At the r²SCAN level, Th3P4-type La3Te4 shows a lattice constant a of 9.716 Å. In experiments on it, a = 9.626 Å (cubic Th3P4 type, 300 K, powder XRD Rietveld).
At the vdW-DF3-opt2 level, KYbSiS4 in P21 shows a spin moment of Yb of 0.55 μB.
According to r²SCAN+rVV10, Ba2CuTeO6 in C2/m (remark: in its own antiferromagnetic order) has a magnetic moment of 0.00 μB per atom.
At the revTPSS level, holmium manganite (HoMnO3) in P6_3cm shows a lattice constant a of 6.079 Å and a lattice constant c of 11.457 Å. In experiments on it, a = 6.141, c = 11.412 Å (diffraction).
According to r²SCAN+D3, barium pentatitanate (BaTi5O11) in P2_1/c has a static dielectric constant of 45.7. As measured, it has a static permittivity of 42 (ceramic, microwave frequency, sintered at 1120 C).
At the r²SCAN level, CdI2-type cobalt dibromide shows an elastic constant C33 of 20.1 GPa and an elastic constant C44 of 2.4 GPa.
According to rVV10, cadmium orthosilicate (Cd2SiO4) in Fddd has a bulk modulus of 118 GPa. Experimentally, it has a bulk modulus of 119.5 GPa (by diffraction, on a single crystal).
According to PBE0, chromium aluminium carbide MAX phase has a lattice constant a of 2.861 Å and a lattice constant c of 12.966 Å. Experimentally, it has a = 2.863, c = 12.83 Å (powder XRD).
At the G₀W₀@r²SCAN level, Cs2NaBiCl6 in Fm-3m (on the r2SCAN+rVV10 structure) shows a calculated band gap of 6.16 eV. In the lab, it shows an optical gap of 3.1 eV (powder, diffuse reflectance).
According to PET-OMat (a learned potential that was trained on PBE), at its own relaxed structure and not DFT's, Fe2P-type Pt2Ge in P-62m has a volume of 15.9 Å³ per atom.
According to r²SCAN+U, olivine lithium nickel phosphate (remark: with HSE06's ε∞) has a highest phonon at Γ with LO-TO splitting of 1179 cm⁻¹.
At the HSE06 level, KInS2 in C2/c shows a volume of 28.7 Å³ per atom. When it is measured, the volume is 27.91 Å³/atom (diffraction).